According to r2SCAN+rVV10, substitutional Ge on the Al site (Ge_Al) in AlRbC2O6 (space group R-3) (substituted fraction x = 1/4) has a calculated maximum bandgap in the neighbourhood of the Fermi energy of 2.888 eV and a calculated electronic gap between occupied and empty levels of 0.531 eV.

According to HSE06, substitutional Fe on the Al site (Fe_Al) in chalcopyrite silver aluminum selenide (substituted fraction x = 1/8) has a calculated maximum bandgap in the neighbourhood of the Fermi energy of 1.763 eV, a calculated electronic gap between occupied and empty levels of 1.763 eV, a total spin magnetic moment of the cell of 5 Bohr magnetons and a maximum site-projected spin moment of 3.893 Bohr magnetons. Experiment gives undoped AgAlSe2 (I-42d) a band gap of 2.7 eV (powder, diffuse reflectance).

At the HSE06 level, substitutional Te on the P site (Te_P) (site 10 of 10) in SrSi7P10 (space group P1) (5% Te-doped) shows a calculated maximum bandgap in the neighbourhood of the Fermi energy of 1.160 eV and a calculated electronic gap between occupied and empty levels of 0.000 eV.

At the HSE06 level, GeSi3 (space group Pmm2) shows a calculated maximum bandgap in the neighbourhood of the Fermi energy of 0.764 eV and a calculated electronic gap between occupied and empty levels of 0.764 eV.

According to HSE06, substitutional Mo on the Mg site (Mo_Mg) in chalcopyrite magnesium silicon phosphide (25% Mo-doped) (remark: doubtful) has a calculated maximum bandgap in the neighbourhood of the Fermi energy of 0.623 eV. In the lab, undoped MgSiP2 (chalcopyrite, I-42d) shows a band gap of 2.03 eV (298 K, pseudodirect, E perpendicular to c, photoconductivity).

At the r2SCAN level, Mg2Zn5O7 (space group C2/m) shows a calculated maximum bandgap in the neighbourhood of the Fermi energy of 2.255 eV and a calculated electronic gap between occupied and empty levels of 2.255 eV.

According to HSE06, substitutional Pb on the Sn site (Pb_Sn) in Sn2Li2Se3 (space group P-1) (substituted fraction x = 1/10) (remark: doubtful: the cells may differ in a second way, such as a distortion that only some of them made, so their differences needn't come from the stated change) has a calculated maximum bandgap in the neighbourhood of the Fermi energy of 0.818 eV and a calculated electronic gap between occupied and empty levels of 0.818 eV.

According to HISS, MnLi2TeO6 (space group R3) has a calculated maximum bandgap in the neighbourhood of the Fermi energy of 3.592 eV, a calculated electronic gap between occupied and empty levels of 3.592 eV and a maximum site-projected spin moment of 2.785 Bohr magnetons.

According to HSE06, a neutral Cd vacancy (V_Cd) (next to 4 Se) in Cd5MgS2Se4 (space group R3) (24-atom host supercell) (remark: doubtful: the moment doesn't fit the electron count, so bands are partly filled on this k-mesh) has a calculated maximum bandgap in the neighbourhood of the Fermi energy of 1.538 eV, a calculated electronic gap between occupied and empty levels of 0.000 eV, a total spin magnetic moment of the cell of 1 Bohr magnetons and a maximum site-projected spin moment of 0.470 Bohr magnetons.

At the GW (G0W0@HSE06) level, Si5CGe4 (space group I-4) shows a calculated maximum bandgap in the neighbourhood of the Fermi energy of 1.245 eV and a calculated electronic gap between occupied and empty levels of 1.245 eV.

According to HSE06, substitutional Mg on the Ag site (Mg_Ag) in CuAg2FrSe2 (space group C2/m) (substituted fraction x = 1/8) has a calculated maximum bandgap in the neighbourhood of the Fermi energy of 1.952 eV, a total spin magnetic moment of the cell of 1 Bohr magnetons and a maximum site-projected spin moment of 0.066 Bohr magnetons.

According to LDA, Bi3Ba4KO (space group I4/mcm) has a calculated maximum bandgap in the neighbourhood of the Fermi energy of 0.731 eV and a calculated electronic gap between occupied and empty levels of 0.731 eV.

At the PBE0 level, a neutral In vacancy (V_In) in HInO2 (space group P213) (64-atom host supercell) shows a calculated maximum bandgap in the neighbourhood of the Fermi energy of 3.600 eV, a calculated electronic gap between occupied and empty levels of 3.600 eV, a total spin magnetic moment of the cell of 3 Bohr magnetons and a maximum site-projected spin moment of 0.817 Bohr magnetons. Experiment gives undoped HInO2 (phase not stated) a band gap of 3.7 eV.

At the HSE06 level, substitutional C on the N site (C_N) (site 6 of 6) in Al2GaSc3N6 (space group P3m1) (substituted fraction x = 1/18) (remark: doubtful) shows a calculated maximum bandgap in the neighbourhood of the Fermi energy of 2.154 eV.

At the PBEsol level, Sn substituting for Zn in ZnSiO3 (space group Ibam) (1 in 8) shows a calculated maximum bandgap in the neighbourhood of the Fermi energy of 2.736 eV and a calculated electronic gap between occupied and empty levels of 2.736 eV.

According to r2SCAN, substitutional Ga on the Si site (Ga_Si) (site 2 of 2) in α-strontium metasilicate (space group C2/c) (substituted fraction x = 1/6) has a calculated maximum bandgap in the neighbourhood of the Fermi energy of 4.904 eV and a calculated electronic gap between occupied and empty levels of 0.034 eV.

At the DD-RSH-CAM level, a neutral Rb vacancy (V_Rb) in CuK4RbSb2 (space group R-3m) (32-atom host supercell) shows a calculated maximum bandgap in the neighbourhood of the Fermi energy of 1.165 eV, a calculated electronic gap between occupied and empty levels of 0.463 eV, a total spin magnetic moment of the cell of 1 Bohr magnetons and a maximum site-projected spin moment of 0.094 Bohr magnetons.

At the PBEsol level, substitutional Rb on the Na site (Rb_Na) in ZnLiNaTe2 (space group P3m1) (substituted fraction x = 1/9) shows a calculated maximum bandgap in the neighbourhood of the Fermi energy of 0.842 eV and a calculated electronic gap between occupied and empty levels of 0.842 eV.

According to HSE06, substitutional Ir on the In site (Ir_In) in chalcopyrite silver indium selenide (substituted fraction x = 1/10) (remark: doubtful: the run may have ended in a false, metastable or unconverged electronic or spin state) has a calculated maximum bandgap in the neighbourhood of the Fermi energy of 0.998 eV. Experimentally, undoped AgInSe2 (chalcopyrite, I-42d) has a band gap of 1.24 eV.

At the r2SCAN+D3(BJ)-ATM level, neutral interstitial Tl (Tl_i) in TlBaO6I (space group P312) (27-atom host supercell) (remark: doubtful) shows a calculated maximum bandgap in the neighbourhood of the Fermi energy of 0.812 eV.

At the r2SCAN+D3(BJ)+SOC level, Ga2SSe2 (space group Imm2) shows a calculated maximum bandgap in the neighbourhood of the Fermi energy of 1.803 eV and a calculated electronic gap between occupied and empty levels of 1.803 eV.

At the GLLB-SC level, Ge7Si5 (space group Pm) shows a calculated maximum bandgap in the neighbourhood of the Fermi energy of 0.838 eV and a calculated electronic gap between occupied and empty levels of 0.838 eV.

According to r2SCAN, substitutional As on the S site (As_S) (next to 4 Zn) in Zn2MgS3 (space group P31m) (substituted fraction x = 1/18) has a calculated maximum bandgap in the neighbourhood of the Fermi energy of 2.401 eV and a calculated electronic gap between occupied and empty levels of 0.000 eV.

According to HSE06, substitutional Lu on the Sr site (Lu_Sr) in CoSr2B2O6 (space group C2/m) (substituted fraction x = 1/6) (remark: not the ground state; doubtful) has a calculated maximum bandgap in the neighbourhood of the Fermi energy of 1.873 eV. In the lab, undoped CoSr2B2O6 (C2/m) shows a band gap of 3.5 eV (powder, UV-vis diffuse reflectance).